1. CoNi3Si4 (cobalt nickel silicide) [Pm]: PBE mean density of states in a window of roughly ±0.2 eV centred on EF 0.294 states/eV per atom
2. NbMoSSe3 [P3m1], (0001) plane strained biaxially by +0.5%: rev-vdW-DF2 mean density of states in a window of roughly ±0.2 eV centred on EF 0.468 states/eV per atom, E_strain 0.577 meV atom⁻¹, average in-plane normal stress (+ tensile, − compressive) 1.034 GPa
3. TiAs (titanium arsenide) [P6_3/mmc], shear strain of +4.5% between the [1-100] and [11-20] directions: MS2 mean density of states in a window of roughly ±0.2 eV centred on EF 0.403 states/eV per atom
4. Pt2Te2SeS [Pm]: r2SCAN mean density of states in a window of roughly ±0.2 eV centred on EF 0.223 states/eV per atom
5. Pt2Ni2GeSi3 [Pm], -2% uniaxial strain along [100]: PBE mean density of states in a window of roughly ±0.2 eV centred on EF 0.277 states/eV per atom, E_strain 3.781 meV atom⁻¹, uniaxial tensile stress (negative in compression) -4.147 GPa
6. Ta2WMo2 intermetallic [I4mm], (001) plane strained biaxially by -0.75%: WC mean density of states in a window of roughly ±0.2 eV centred on EF 0.494 states/eV per atom
7. orthorhombic Cu2GeSe3 [Imm2], (001) plane strained biaxially by +1%: WC mean density of states in a window of roughly ±0.2 eV centred on EF 0.163 states/eV per atom
8. MoAg intermetallic [Cmmm], (001) plane strained biaxially by +1.6%: r2SCAN mean density of states in a window of roughly ±0.2 eV centred on EF 0.674 states/eV per atom, mean magnitude of the group velocity on the Fermi surface 5.922 10⁵ m/s
9. ScHf2Nb [Pmm2], -2% biaxial strain in the (001) plane: PBE mean density of states in a window of roughly ±0.2 eV centred on EF 1.004 states/eV per atom, mean magnitude of the group velocity on the Fermi surface 2.741 10⁵ m/s, E_strain 9.615 meV atom⁻¹, average in-plane normal stress (+ tensile, − compressive) -3.616 GPa
10. D023 HfAl3 [I4/mmm]: r2SCAN mean density of states in a window of roughly ±0.2 eV centred on EF 0.272 states/eV per atom, temperature of fusion (T_fus) 1780 K; vs observed: melting point = 1863 K (assessed phase diagram)
11. FePtNi2 [R-3m], +1% uniaxial strain along [0001], other dimensions held: PBEsol mean density of states in a window of roughly ±0.2 eV centred on EF 1.047 states/eV per atom, mean magnitude of the group velocity on the Fermi surface 3.276 10⁵ m/s, spin polarisation in the vicinity of the Fermi level -63.56 %, largest local magnetic moment (spin contribution) 2.677 Bohr magnetons, E_strain 1.318 meV atom⁻¹, uniaxial tensile stress (negative in compression) 3.740 GPa
12. MnFePt6 intermetallic [P4/mmm]: r2SCAN mean density of states in a window of roughly ±0.2 eV centred on EF 0.536 states/eV per atom, spin polarisation in the vicinity of the Fermi level 13.04 %, largest local magnetic moment (spin contribution) 4.195 Bohr magnetons
13. Sb4AlP2As3 [I-4m2], on the lattice of In4AlP2As3: r2SCAN mean density of states in a window of roughly ±0.2 eV centred on EF 0.421 states/eV per atom
14. Hf2TaS5Se [Cm], (001) plane strained biaxially by +3%: r2SCAN mean density of states in a window of roughly ±0.2 eV centred on EF 0.307 states/eV per atom
15. TaVSe5 [I4mm], at 4 GPa: PBE+SOC mean density of states in a window of roughly ±0.2 eV centred on EF 0.618 states/eV per atom
16. Heusler MnCo2Ga [Fm-3m]: PBE mean density of states in a window of roughly ±0.2 eV centred on EF 0.589 states/eV per atom, mean magnitude of the group velocity on the Fermi surface 1.918 10⁵ m/s, spin polarisation in the vicinity of the Fermi level 67.50 %, largest local magnetic moment (spin contribution) 2.731 Bohr magnetons; vs observed: ordered moment = 3 μB (L21, for Mn)
17. Ni3Cu3Al2 intermetallic [R-3m], at the lattice parameters of Ni3Cu3Sn2: r2SCAN mean density of states in a window of roughly ±0.2 eV centred on EF 0.566 states/eV per atom
18. YB2 (yttrium boride) [P6/mmm], at the lattice parameters of MgB2: TPSS mean density of states in a window of roughly ±0.2 eV centred on EF 0.410 states/eV per atom, mean magnitude of the group velocity on the Fermi surface 5.549 10⁵ m/s
19. CoAl3 intermetallic [Pm-3m], +2.4% axial strain along [111] at fixed cross-section: PBEsol mean density of states in a window of roughly ±0.2 eV centred on EF 0.391 states/eV per atom, mean magnitude of the group velocity on the Fermi surface 5.368 10⁵ m/s, E_strain 4.834 meV atom⁻¹, uniaxial tensile stress (negative in compression) 4.701 GPa
20. ReSeTe [P-6m2]: PBE+D3(BJ) mean density of states in a window of roughly ±0.2 eV centred on EF 0.855 states/eV per atom, spin polarisation in the vicinity of the Fermi level 13.39 %, largest local magnetic moment (spin contribution) 0.536 Bohr magnetons
21. ThOs2B2 (thorium osmium boride) [Fddd], (010) plane strained biaxially by +1.5%: PBEsol mean density of states in a window of roughly ±0.2 eV centred on EF 0.305 states/eV per atom, E_strain 8.048 meV atom⁻¹, average in-plane normal stress (+ tensile, − compressive) 5.665 GPa
22. Cd5SeTe4 [I4/mmm]: LDA mean density of states in a window of roughly ±0.2 eV centred on EF 0.438 states/eV per atom
23. Zr4PtZn [C2/m], +3% uniaxial strain along [100], other dimensions held: PBEsol mean density of states in a window of roughly ±0.2 eV centred on EF 0.721 states/eV per atom, E_strain 8.357 meV atom⁻¹, uniaxial tensile stress (negative in compression) 4.506 GPa
24. RuCoAl2 intermetallic [Fm-3m]: PBE mean density of states in a window of roughly ±0.2 eV centred on EF 0.516 states/eV per atom, mean magnitude of the group velocity on the Fermi surface 4.677 10⁵ m/s
25. WTiO4 [Cmmm], +3% biaxial strain in the (010) plane, other dimensions held: PBE mean density of states in a window of roughly ±0.2 eV centred on EF 0.689 states/eV per atom
26. TiAl2 intermetallic [Cmmm], +2.25% [001] uniaxial strain: r2SCAN mean density of states in a window of roughly ±0.2 eV centred on EF 0.394 states/eV per atom
27. PtNi3GeSi3 [Pm]: rVV10 mean density of states in a window of roughly ±0.2 eV centred on EF 0.356 states/eV per atom
28. La2Al3In [Pmm2], +2% biaxial strain in the (001) plane: PBEsol mean density of states in a window of roughly ±0.2 eV centred on EF 0.559 states/eV per atom, E_strain 8.001 meV atom⁻¹, average in-plane normal stress (+ tensile, − compressive) 2.560 GPa
29. Sn4P3 (tin phosphide) [R-3m]: rev-vdW-DF2 mean density of states in a window of roughly ±0.2 eV centred on EF 0.311 states/eV per atom
30. Mg5LaY4 intermetallic [P4/mmm], -1.5% [100] uniaxial strain: PBE mean density of states in a window of roughly ±0.2 eV centred on EF 1.230 states/eV per atom, E_strain 0.358 meV atom⁻¹, uniaxial tensile stress (negative in compression) -0.323 GPa
31. CsTiBr3 (cesium titanium bromide) [P6_3/mmc]: PBE mean density of states in a window of roughly ±0.2 eV centred on EF 0.760 states/eV per atom, spin polarisation in the vicinity of the Fermi level 82.97 %, largest local magnetic moment (spin contribution) 1.153 Bohr magnetons
32. Sc2TlP3 (scandium thallium phosphide) [P-6m2], at 5 gigapascals: r2SCAN+rVV10 (remark: doubtful) mean density of states in a window of roughly ±0.2 eV centred on EF 0.244 states/eV per atom